DFT results

AgCuS [Pnma] | r²SCAN | density: 6.33 g/cm³ | energy above competing phases: 17 meV/atom | cohesive energy: 3.42 eV/atom [measured: AgCuS (stromeyerite, Cmcm): density = 6.26 g/cm³ (from X-ray cell)]
intermetallic Fe2Sn13 [No. 2] | r²SCAN | density: 6.86 g/cm³ | energy above competing phases: 204 meV/atom | cohesive energy: 3.24 eV/atom | states at Fermi level: 0.44 per eV per atom
high-temperature clinopyroxene LiCrSi2O6 | r²SCAN+U (remark: the magnetic order is undecided) | magnetic moment: 0.0 μB/atom
In17Al6SbO36 [No. 1] | HSE06 | theoretical band gap: 1.6 eV
intermetallic Ti3CrCo2 [No. 164], non-spin-polarized | r²SCAN+rVV10 | theoretical band gap: 0.0 eV
Sb2O2(SO3) [No. 39] | r²SCAN+rVV10 | formation energy: -1.3 eV/atom
Cr2Rh3 [I4/mmm], (103) surface | r²SCAN+rVV10 | surface energy: 2.7 J/m2
B1 TmSb | r²SCAN | volume: 29 Å³/atom [measured: volume = 28.14 Å³/atom (diffraction)]